{"compound": "NiPr2BaO5", "space_group": "Immm, #71", "method": "r2SCAN+U", "V/N [Å3/atom]": 15, "lab value": "volume 14.85 Å³/atom (diffraction)"}
{"compound": "GeF4", "space_group": "I4_1/amd, #141", "method": "r2SCAN+rVV10", "computed band gap Eg [eV]": 6.5}